First-principles data

We ran DFT (r2SCAN) on tetragonal LaMnBi2 intermetallic (#129) and found that its volume is 28.8 Å³ per atom.
When Sr3As8Te3 (Pmn21) is calculated with r2SCAN+rVV10, the volume is 29.2 Å³ per atom.
We ran r2SCAN+rVV10 on monoclinic HgSCl (#12) and found that its volume is 22.9 Å³ per atom.
We ran r2SCAN+rVV10 on monoclinic Y2O2(O2) (#12) and found that its volume is 13.4 Å³ per atom. Experiment gives Y2O2(O2) (P21/c) a volume of 17.16 Å³/atom (diffraction).
When hexagonal NdInSbN (#186) is calculated with hybrid DFT (HSE06), the volume is 24.4 Å³ per atom.
We ran DFT (r2SCAN) on tetragonal Na2CaOs4P4 (sodium calcium osmium phosphide) (#139) and found that its volume is 17.3 Å³ per atom.
We ran DFT (r2SCAN) on trigonal Ti4Ge2C3 (#164) and found that its volume is 12.5 Å³ per atom.
We ran r2SCAN+rVV10 on diaspore (aluminum oxyhydroxide) (#62) and found that its volume is 7.3 Å³ per atom. Experiment gives AlO(OH) (Pnma) a volume of 7.37 Å³/atom (diffraction).
We ran DFT (r2SCAN) on D03 NdMg3 and found that its volume is 25.4 Å³ per atom. In the lab, NdMg3 (Fm-3m) shows a volume of 25.23 Å³/atom (diffraction).
We ran DFT (r2SCAN) on Sn2IrO6 (Pmma) and found that its volume is 11.6 Å³ per atom.
We ran DFT (r2SCAN) on monoclinic SrSnAs2 (strontium tin arsenide) (#14) and found that its volume is 30.9 Å³ per atom.
When trigonal silicon carbide (SiC) (#164) (spin-unpolarized) is calculated with DFT (r2SCAN), the volume is 10.4 Å³ per atom. Experimentally, SiC (24-layer polytype, R3m) has a volume of 10.37 Å³/atom (diffraction).
We ran r2SCAN+rVV10 on hexagonal LiIr intermetallic (#194) and found that its volume is 13.1 Å³ per atom. In the lab, LiIr (P-6m2) shows a volume of 13.36 Å³/atom (diffraction).
We ran DFT (r2SCAN) on monoclinic GdMg11Si12O35N (#6) and found that its volume is 8.3 Å³ per atom.
When PbSbF7 (P-1) is calculated with DFT (r2SCAN), the volume is 15.4 Å³ per atom.
We ran r2SCAN+rVV10 on Na2H3IO6 (R3) and found that its volume is 10.3 Å³ per atom.
We ran r2SCAN+D4 on hexagonal tungsten monosulfide (WS) (#176) and found that its volume is 20.9 Å³ per atom.
When trigonal BeZrN2 (beryllium zirconium nitride) (#156) is calculated with DFT (r2SCAN), the volume is 10.6 Å³ per atom.
When LiSrLa3ZnSb2O12 (R3) is calculated with DFT (r2SCAN), the volume is 12.7 Å³ per atom.
When triclinic CsH2S3 (#1) is calculated with r2SCAN+rVV10, the volume is 25.4 Å³ per atom.
We ran DFT (r2SCAN) on cubic RaSnO3 (radium tin oxide) (#221) and found that its volume is 14.6 Å³ per atom.
We ran r2SCAN+rVV10 on CsIn2Te4 (P-1) and found that its volume is 40.9 Å³ per atom.
We ran DFT (r2SCAN) on Na2SnS3 (C2/m) and found that its volume is 21.1 Å³ per atom.
We ran DFT (r2SCAN) on rhombohedral SrAl2ThO6 (strontium aluminum thorium oxide) (#155) and found that its volume is 10.7 Å³ per atom.